Relaxed structures from a DFT study of Sc on Ta's site in Ta3N5 (Cmcm)

They can include metastable forms and reference structures, such as a clean host or a free molecule. Learned potentials proposed many of the starting structures, and made any amorphous part.

A periodic cell (N50ScTa29, charge +2), relaxed in DD-RSH-CAM with forces of up to 0.12 eV/Å left:
80
Lattice="0 -10.2616 0 0 0 10.2984 -9.6807 -5.1308 0" pbc="T T T"
Ta -7.716 -11.668 0.641
Ta -3.866 -11.621 0.631
N -0.002 -7.229 0.619
Ta -9.674 -6.736 0.557
Ta -5.805 -6.492 0.625
Ta -1.957 -6.536 0.646
N -5.791 -12.242 0.73
N -3.889 -7.121 0.728
N -7.732 -7.107 0.799
N -1.946 -1.979 0.793
N -7.747 -9.8 1.2
N -3.869 -9.767 1.221
N -1.935 -4.667 1.199
N -5.815 -4.636 1.217
N -0.007 -10.139 1.959
N -7.674 -12.547 2.573
Ta -7.736 -8.29 2.571
Ta -3.89 -8.219 2.574
Sc -0.001 -8.104 2.575
N -5.795 -7.546 2.573
N -2.014 -7.396 2.574
Ta -1.958 -3.161 2.57
Ta -5.805 -3.089 2.573
N -0.002 -2.609 2.569
N -3.886 -2.421 2.572
N -0.002 -10.149 3.18
N -7.738 -9.798 3.946
N -3.861 -9.767 3.927
N -1.934 -4.666 3.947
N -5.815 -4.635 3.931
N -7.734 -7.108 4.346
N -5.791 -12.243 4.413
N -3.891 -7.121 4.417
N -1.946 -1.979 4.351
Ta -7.717 -11.665 4.51
Ta -3.865 -11.621 4.519
N -0.003 -7.227 4.527
Ta -5.809 -6.491 4.525
Ta -1.96 -6.533 4.502
Ta -9.676 -6.729 4.593
Ta -7.72 -8.923 5.764
Ta -3.907 -8.883 5.751
Ta -5.775 -3.753 5.753
Ta -1.967 -3.787 5.764
N -9.677 -8.257 5.902
N -5.836 -8.277 5.931
N -3.843 -3.148 5.926
N -7.703 -13.417 5.957
Ta -0.004 -8.686 5.978
N -1.973 -8.288 5.958
N -9.678 -5.529 6.187
N -7.698 -10.732 6.376
N -3.863 -10.731 6.353
N -5.811 -5.599 6.357
N -2.001 -5.601 6.374
N -5.734 -12.894 7.723
Ta -7.564 -12.214 7.725
Ta -3.799 -12.216 7.725
N -3.937 -7.775 7.724
N -7.805 -7.749 7.724
N 0.001 -7.746 7.722
Ta -5.858 -7.092 7.723
Ta -2.099 -7.078 7.723
Ta -9.667 -6.989 7.724
N -1.869 -2.618 7.723
N -7.682 -10.731 9.069
N -3.855 -10.731 9.091
N -5.808 -5.599 9.088
N -1.999 -5.601 9.07
N -9.678 -5.531 9.258
N -7.705 -13.42 9.489
Ta -0.007 -8.688 9.465
N -9.678 -8.258 9.541
N -5.836 -8.278 9.518
N -1.973 -8.29 9.489
N -3.845 -3.151 9.52
Ta -7.719 -8.921 9.679
Ta -3.909 -8.883 9.693
Ta -5.778 -3.753 9.691
Ta -1.97 -3.787 9.678

A periodic cell (N50ScTa29, charge +1, net moment 1 μB), relaxed in DD-RSH-CAM with forces of up to 0.27 eV/Å left:
80
Lattice="0 -10.2616 0 0 0 10.2984 -9.6807 -5.1308 0" pbc="T T T"
Ta -7.719 -11.673 0.647
Ta -3.855 -11.629 0.632
N -0.003 -7.232 0.636
Ta -9.672 -6.638 0.583
Ta -5.814 -6.496 0.625
N -5.787 -12.245 0.732
N -3.893 -7.12 0.729
Ta -1.954 -6.538 0.651
N -7.735 -7.134 0.783
N -1.94 -2.005 0.778
N -7.754 -9.809 1.206
N -3.869 -9.771 1.221
N -1.929 -4.674 1.206
N -5.815 -4.639 1.22
N -0.01 -10.143 1.88
N -7.669 -12.558 2.575
Ta -7.757 -8.293 2.575
Ta -3.891 -8.221 2.575
Sc -0.002 -8.158 2.577
N -5.8 -7.543 2.575
N -2.017 -7.412 2.575
Ta -1.935 -3.159 2.575
Ta -5.802 -3.09 2.577
N -0.001 -2.629 2.556
N -3.88 -2.412 2.575
N -0.002 -10.212 3.173
N -7.751 -9.806 3.94
N -3.861 -9.768 3.929
N -1.923 -4.672 3.942
N -5.815 -4.638 3.934
N -5.788 -12.241 4.415
N -7.744 -7.126 4.36
N -3.894 -7.117 4.419
N -1.934 -1.993 4.362
Ta -7.72 -11.668 4.512
Ta -3.853 -11.624 4.522
N -0.003 -7.239 4.518
Ta -9.676 -6.56 4.542
Ta -5.822 -6.495 4.525
Ta -1.957 -6.536 4.504
Ta -7.751 -8.902 5.753
Ta -3.911 -8.881 5.752
Ta -5.773 -3.751 5.755
Ta -1.936 -3.765 5.753
N -5.839 -8.28 5.931
N -9.678 -8.232 5.913
N -3.84 -3.147 5.927
N -7.701 -13.417 5.959
Ta -0.004 -8.684 5.982
N -1.975 -8.285 5.96
N -9.679 -5.515 6.221
N -7.711 -10.729 6.37
N -3.86 -10.73 6.358
N -5.814 -5.599 6.359
N -1.982 -5.595 6.368
N -5.741 -12.892 7.725
Ta -7.573 -12.201 7.728
Ta -3.801 -12.226 7.724
N -7.792 -7.763 7.725
N -3.932 -7.771 7.725
N 0 -7.745 7.732
Ta -5.855 -7.101 7.721
Ta -2.092 -7.065 7.725
Ta -9.667 -7.039 7.716
N -1.882 -2.63 7.725
N -7.688 -10.73 9.076
N -3.852 -10.732 9.091
N -5.813 -5.603 9.087
N -1.991 -5.6 9.075
N -9.679 -5.523 9.239
N -7.704 -13.42 9.492
Ta -0.006 -8.694 9.48
N -5.834 -8.282 9.516
N -1.973 -8.288 9.491
N -9.679 -8.25 9.523
N -3.847 -3.154 9.519
Ta -7.738 -8.907 9.689
Ta -3.909 -8.884 9.695
Ta -5.779 -3.758 9.694
Ta -1.953 -3.774 9.688

A periodic cell (N50ScTa29), relaxed in DD-RSH-CAM with forces of up to 0.67 eV/Å left:
80
Lattice="0 -10.2616 0 0 0 10.2984 -9.6807 -5.1308 0" pbc="T T T"
Ta -7.72 -11.668 0.646
Ta -3.847 -11.63 0.631
N -0.004 -7.232 0.642
Ta -9.675 -6.517 0.628
Ta -5.826 -6.499 0.626
Ta -1.956 -6.536 0.649
N -5.789 -12.244 0.73
N -3.895 -7.118 0.726
N -7.738 -7.147 0.777
N -1.942 -2.015 0.772
N -7.758 -9.811 1.21
N -3.868 -9.771 1.221
N -1.925 -4.677 1.209
N -5.817 -4.64 1.219
N -0.008 -10.162 1.855
N -7.673 -12.559 2.573
Ta -7.766 -8.285 2.575
Ta -3.89 -8.22 2.573
Sc -0.008 -8.181 2.573
N -5.795 -7.539 2.574
N -2.019 -7.417 2.573
Ta -1.929 -3.151 2.574
Ta -5.807 -3.088 2.574
N -0.003 -2.643 2.57
N -3.889 -2.406 2.572
N -0.001 -10.199 3.238
N -7.748 -9.81 3.937
N -3.862 -9.771 3.927
N -1.931 -4.676 3.936
N -5.816 -4.64 3.931
N -5.792 -12.244 4.414
N -7.738 -7.145 4.368
N -3.895 -7.119 4.42
N -1.943 -2.012 4.369
Ta -7.723 -11.665 4.508
Ta -3.848 -11.629 4.52
N -0.005 -7.24 4.508
Ta -9.677 -6.492 4.509
Ta -5.83 -6.498 4.524
Ta -1.958 -6.533 4.503
Ta -1.927 -3.756 5.75
Ta -7.757 -8.89 5.75
Ta -3.905 -8.883 5.751
Ta -5.776 -3.753 5.754
N -9.677 -8.254 5.938
N -5.831 -8.283 5.934
N -3.845 -3.15 5.927
N -7.704 -13.422 5.959
Ta -0.001 -8.697 5.97
N -1.969 -8.289 5.963
N -9.679 -5.521 6.232
N -7.714 -10.732 6.365
N -3.862 -10.732 6.358
N -5.812 -5.601 6.36
N -1.971 -5.599 6.364
N -9.678 -12.883 7.728
N -5.747 -12.898 7.724
Ta -7.583 -12.193 7.728
Ta -3.805 -12.232 7.725
N -7.777 -7.766 7.721
N -3.921 -7.775 7.726
Ta -9.664 -7.068 7.717
Ta -5.845 -7.107 7.723
Ta -2.077 -7.061 7.726
N -1.894 -2.636 7.721
N -7.692 -10.73 9.078
N -3.853 -10.732 9.087
N -5.81 -5.602 9.085
N -1.986 -5.599 9.077
N -9.68 -5.522 9.216
N -7.706 -13.422 9.493
Ta -0.004 -8.7 9.486
N -9.678 -8.261 9.502
N -5.832 -8.283 9.514
N -1.969 -8.289 9.49
N -3.847 -3.151 9.52
Ta -7.757 -8.892 9.698
Ta -3.909 -8.883 9.693
Ta -5.778 -3.754 9.691
Ta -1.932 -3.759 9.696

A periodic cell (N50ScTa29, charge -1, net moment 1 μB), relaxed in DD-RSH-CAM with forces of up to 0.56 eV/Å left:
80
Lattice="0 -10.2616 0 0 0 10.2984 -9.6807 -5.1308 0" pbc="T T T"
Ta -7.731 -11.663 0.645
Ta -3.851 -11.627 0.629
Ta -5.826 -6.497 0.623
Ta 0 -1.354 0.606
N -5.792 -12.241 0.731
N -0.004 -7.207 0.659
N -3.894 -7.116 0.729
Ta -1.948 -6.531 0.651
N -7.739 -7.133 0.765
N -1.944 -2.003 0.766
N -7.751 -9.802 1.207
N -3.874 -9.769 1.223
N -1.936 -4.67 1.215
N -5.816 -4.637 1.218
N -9.671 -15.276 1.872
N -7.673 -12.558 2.57
Ta -7.784 -8.269 2.563
Ta -3.893 -8.214 2.574
Sc -0.009 -8.18 2.571
N -5.802 -7.531 2.57
N -2.022 -7.421 2.573
Ta -5.809 -3.084 2.572
Ta -1.921 -3.137 2.583
N -0.008 -2.629 2.573
N -3.888 -2.401 2.572
N -0.01 -10.171 3.287
N -7.743 -9.802 3.93
N -3.868 -9.769 3.926
N -1.933 -4.669 3.938
N -5.817 -4.639 3.927
N -5.793 -12.244 4.411
N -7.737 -7.136 4.373
N -3.896 -7.115 4.413
N -1.95 -2.006 4.384
Ta -7.733 -11.658 4.504
Ta -3.854 -11.626 4.522
N -0.004 -7.204 4.486
Ta -5.829 -6.497 4.523
Ta -1.95 -6.528 4.503
Ta 0 -1.361 4.548
Ta -7.756 -8.89 5.74
Ta -3.898 -8.88 5.754
Ta -5.78 -3.753 5.752
Ta -1.926 -3.757 5.762
N -7.709 -13.423 5.944
Ta -0.001 -8.733 5.931
N -9.674 -8.285 5.927
N -5.823 -8.283 5.928
N -1.961 -8.287 5.942
N -3.854 -3.15 5.926
N -0.002 -0.399 6.292
N -7.715 -10.735 6.363
N -3.862 -10.729 6.361
N -5.804 -5.601 6.36
N -1.97 -5.604 6.367
N -9.677 -12.919 7.723
N -5.761 -12.908 7.723
Ta -7.612 -12.207 7.718
Ta -3.812 -12.241 7.726
N -7.751 -7.782 7.726
N -3.903 -7.788 7.724
Ta -9.656 -7.1 7.731
Ta -5.83 -7.113 7.724
Ta -2.04 -7.075 7.727
N -1.913 -2.662 7.721
N -7.707 -10.733 9.069
N -3.853 -10.731 9.084
N -5.805 -5.6 9.079
N -1.974 -5.603 9.075
N -9.659 -5.532 9.145
N -7.711 -13.419 9.502
Ta -0.003 -8.736 9.505
N -5.822 -8.281 9.522
N -1.962 -8.29 9.504
N 0 -3.16 9.52
N -3.854 -3.149 9.522
Ta -7.761 -8.893 9.682
Ta -3.902 -8.881 9.694
Ta -5.785 -3.751 9.689
Ta -1.93 -3.758 9.703

A periodic cell (N50ScTa29, charge -2), relaxed in DD-RSH-CAM with forces of up to 0.21 eV/Å left:
80
Lattice="0 -10.2616 0 0 0 10.2984 -9.6807 -5.1308 0" pbc="T T T"
Ta -7.758 -11.652 0.646
Ta -3.861 -11.63 0.612
Ta -9.678 -6.497 0.598
Ta -5.81 -6.5 0.615
Ta -1.914 -6.525 0.65
N -5.786 -12.251 0.738
N -3.895 -7.121 0.731
N 0 -7.063 0.693
N -7.744 -7.116 0.758
N -1.936 -1.98 0.762
N 0 -9.816 1.148
N -7.739 -9.781 1.219
N -3.869 -9.778 1.217
N -5.815 -4.647 1.217
N -1.948 -4.65 1.217
N -7.664 -12.597 2.573
Ta -7.762 -8.25 2.571
Ta -3.881 -8.226 2.572
Sc -0.005 -8.243 2.571
N -5.815 -7.54 2.572
N -2.026 -7.461 2.568
Ta -5.814 -3.092 2.571
Ta -1.939 -3.12 2.571
N -0.001 -2.463 2.572
N -3.866 -2.415 2.571
N -7.731 -9.781 3.929
N -3.866 -9.778 3.928
N -5.811 -4.647 3.929
N -1.946 -4.65 3.929
N -9.677 -14.946 3.997
N -5.787 -12.25 4.405
N -7.745 -7.115 4.382
N -3.897 -7.121 4.41
N -0.002 -7.065 4.447
N -1.937 -1.981 4.381
Ta -7.761 -11.654 4.501
Ta -3.864 -11.63 4.536
Ta -5.814 -6.499 4.533
Ta -1.918 -6.522 4.5
Ta -9.68 -6.496 4.553
Ta 0 -8.91 5.736
Ta -7.743 -8.909 5.762
Ta -3.872 -8.882 5.761
Ta -5.808 -3.753 5.762
Ta -1.937 -3.776 5.763
N -7.735 -13.419 5.916
N -9.677 -8.312 5.921
N -5.81 -8.287 5.924
N -1.937 -8.29 5.918
N -3.864 -3.155 5.921
N -7.723 -10.741 6.37
N -3.869 -10.74 6.366
N -5.81 -5.609 6.367
N -1.959 -5.61 6.366
N -0.001 -0.497 6.399
N -5.799 -12.957 7.722
N -9.675 -12.915 7.723
Ta -7.74 -12.267 7.723
Ta -3.854 -12.276 7.724
N -7.737 -7.826 7.725
N -3.873 -7.827 7.723
Ta -9.667 -7.158 7.724
Ta -5.8 -7.145 7.724
Ta -1.911 -7.136 7.724
N -1.936 -2.695 7.722
N -9.676 -5.628 9.048
N -7.712 -10.743 9.075
N -3.866 -10.74 9.075
N -5.805 -5.609 9.076
N -1.956 -5.61 9.072
N -7.736 -13.421 9.53
N -9.679 -8.316 9.524
N -5.811 -8.289 9.523
N -1.938 -8.288 9.528
N -3.865 -3.156 9.524
Ta -7.747 -8.906 9.68
Ta -3.876 -8.881 9.678
Ta -0.001 -8.907 9.704
Ta -5.81 -3.752 9.68
Ta -1.939 -3.779 9.678

A periodic cell (N50ScTa29, charge +2, net moment 2 μB), relaxed in DD-RSH-CAM with forces of up to 0.13 eV/Å left:
80
Lattice="0 -10.2616 0 0 0 10.2984 -9.6807 -5.1308 0" pbc="T T T"
Ta -7.708 -11.67 0.635
Ta -3.857 -11.624 0.63
N -0.003 -7.244 0.631
Ta -9.675 -6.698 0.567
Ta -5.814 -6.493 0.625
Ta -1.965 -6.538 0.64
N -5.787 -12.245 0.729
N -3.893 -7.122 0.726
N -7.729 -7.132 0.788
N -1.948 -2.001 0.785
N -7.751 -9.807 1.203
N -3.865 -9.77 1.221
N -1.933 -4.673 1.202
N -5.82 -4.638 1.219
N -0.005 -10.156 1.955
N -7.671 -12.544 2.572
Ta -7.736 -8.298 2.571
Ta -3.889 -8.225 2.574
Sc -0.003 -8.051 2.573
N -5.796 -7.554 2.571
N -2.016 -7.395 2.573
Ta -1.957 -3.165 2.571
Ta -5.807 -3.093 2.574
N -0.001 -2.591 2.573
N -3.885 -2.425 2.571
N -0.001 -10.162 3.184
N -7.742 -9.806 3.942
N -3.857 -9.771 3.927
N -1.931 -4.672 3.944
N -5.819 -4.64 3.932
N -5.789 -12.245 4.415
N -7.729 -7.135 4.356
N -3.893 -7.122 4.418
N -1.949 -2.004 4.359
Ta -7.711 -11.667 4.517
Ta -3.859 -11.626 4.519
N -0.003 -7.246 4.515
Ta -5.816 -6.496 4.524
Ta -1.966 -6.534 4.509
Ta -9.677 -6.697 4.575
Ta -7.718 -8.91 5.758
Ta -3.902 -8.887 5.75
Ta -5.78 -3.756 5.754
Ta -1.968 -3.774 5.758
N -5.832 -8.287 5.936
N -9.677 -8.221 5.893
N -3.846 -3.156 5.931
N -7.703 -13.416 5.962
Ta -0.003 -8.688 5.993
N -1.973 -8.285 5.962
N -9.678 -5.517 6.19
N -7.707 -10.73 6.372
N -3.859 -10.735 6.353
N -5.817 -5.604 6.355
N -1.989 -5.596 6.371
N -5.736 -12.89 7.725
Ta -7.566 -12.205 7.727
Ta -3.798 -12.22 7.724
N -7.808 -7.757 7.723
N -3.935 -7.768 7.725
N 0 -7.737 7.724
Ta -5.859 -7.097 7.722
Ta -2.098 -7.068 7.725
Ta -9.668 -6.991 7.72
N -1.867 -2.624 7.722
N -7.689 -10.727 9.072
N -3.849 -10.735 9.09
N -5.815 -5.606 9.087
N -1.989 -5.594 9.073
N -9.678 -5.518 9.25
N -7.704 -13.418 9.487
Ta -0.006 -8.688 9.452
N -5.833 -8.285 9.513
N -1.973 -8.286 9.487
N -9.678 -8.222 9.549
N -3.849 -3.156 9.517
Ta -7.719 -8.908 9.686
Ta -3.905 -8.887 9.692
Ta -5.782 -3.761 9.691
Ta -1.971 -3.772 9.685
